Task: estimate the r2SCAN+U result for CuCdF4 (I4/mcm).
Answer: bulk modulus B 104 GPa

Q: What does r²SCAN give for Nb4VGe3 (I4/mcm)?
A: The bulk modulus B is 184 GPa.

Task: estimate the r²SCAN result for ZrTa11Si24 (C2).
Answer: bulk modulus B 190 GPa

Q: What does r2SCAN+rVV10 give for HgCd4S5 (I-4)?
A: The bulk modulus B is 63 GPa.

Q: What does r2SCAN+rVV10 give for Ba7B4Se13 (C2/c)?
A: The bulk modulus B is 33 GPa.

Task: estimate the r2SCAN+rVV10 result for CsAuTe (Pmma).
Answer: bulk modulus B 17 GPa

Q: What does r²SCAN give for Th2Cu2In (Cmmm)?
A: The bulk modulus B is 85 GPa.

Task: estimate the r2SCAN+rVV10 result for Ho5Sb4Se (I4/m).
Answer: bulk modulus B 72 GPa

Q: What does LDA give for Zr2PdSb3 (P-4m2)?
A: The bulk modulus B is 118 GPa.

Q: What does r2SCAN+D4 give for ZrSiTe (P4/nmm)?
A: The bulk modulus B is 49 GPa.
Experiment gives ZrSiTe (P4/nmm) a bulk modulus of 40.9 GPa (single crystal, high-pressure single-crystal X-ray diffraction).

Task: estimate the r²SCAN result for ordered NaI0.2Cl0.8 (R-3m).
Answer: bulk modulus B 25 GPa

Q: What does r²SCAN give for Ca2In3Sn3 (Pmmm)?
A: The bulk modulus B is 46 GPa.

Task: estimate the r²SCAN result for La3Ir3O11 (Pn-3).
Answer: bulk modulus B 162 GPa

Q: What does r²SCAN give for BiCu6Se6 (Pnma)?
A: The bulk modulus B is 61 GPa.

Task: estimate the r²SCAN result for SrRuO4 (I41/a).
Answer: bulk modulus B 73 GPa

Task: estimate the r²SCAN result for ordered Ga0.25Al0.75As (I-43m).
Answer: bulk modulus B 75 GPa

Q: What does r2SCAN+U give for CaFeSi2O6 hedenbergite?
A: The bulk modulus B is 117 GPa.
Measurements on CaFeSi2O6 (C2/c) find a bulk modulus of 119 GPa (hedenbergite, powder, isothermal, pressure derivative assumed 4, static compression).

Task: estimate the r2SCAN+rVV10 result for K2Re3S6 (C2/c).
Answer: bulk modulus B 45 GPa

Task: estimate the r²SCAN result for Y6Bi17FeO36 (P1).
Answer: bulk modulus B 57 GPa

Task: estimate the r2SCAN+rVV10 result for AgAuTe2Se2 (P2/c).
Answer: bulk modulus B 40 GPa

Task: estimate the r²SCAN result for calcite-type ZnCO3.
Answer: bulk modulus B 136 GPa
In experiments on it, the bulk modulus is 124 GPa.

Task: estimate the r²SCAN result for Zr2Ga (I4/mcm).
Answer: bulk modulus B 112 GPa

Task: estimate the r²SCAN result for Hf2OsRh (Fm-3m).
Answer: bulk modulus B 212 GPa

Q: What does r²SCAN give for Zr2IrAl3 (R-3m)?
A: The bulk modulus B is 155 GPa.